Calculated properties

| Compound | Symmetry | Case | expt. | Theory | Result |
|---|---|---|---|---|---|
| rock-salt SrSe | Fm$\bar{3}$m | - | formation enthalpy = -385.8 kJ/mol, or -1.999 eV/atom (298 K) | r2SCAN | ΔE$_f$ -2.38 eV/atom |
| inverse perovskite BaLiH$_3$ | - | ion: H, by: vacancy, directions: 1 | - | a search for hops corrected in HSE06 (with a learned potential, which alone relaxed some or all structures) | HSE06 hybrid-functional diffusion barrier of hydrogen vacancies along the easiest route 0.32 eV |
| Hg$_3$Gd | P6$_3$/mmc | - | - | r2SCAN | ΔE$_f$ -0.41 eV/atom |
| PdSrSb | Pnma | - | - | PBEsol | calculated density 7.29 g/cm^3; decomposition energy ΔE$_d$ (compound minus competing phases) -25 meV/atom; total DOS at the Fermi energy 0.54 per eV per atom |
| MnB$_4$ | Im$\bar{3}$m | - | MnB4 (monoclinic, Peierls-distorted, P21/c): bulk modulus = 254 GPa (synchrotron powder X-ray diffraction in diamond anvil cell) | r2SCAN | B$_0$ 237 GPa |
| V$_4$TaHf | F$\bar{4}$3m | - | - | r2SCAN | average volume per atom 15.6 Å^3/atom |
| V$_2$MnK$_2$O$_7$ | P$\bar{4}$2$_1$m | - | - | r2SCAN+U | modulus of rigidity 17 GPa; Young modulus 44 GPa |
| zinc-blende BN | - | - | - | r2SCAN | net magnetic moment μ 0.00 μB/atom |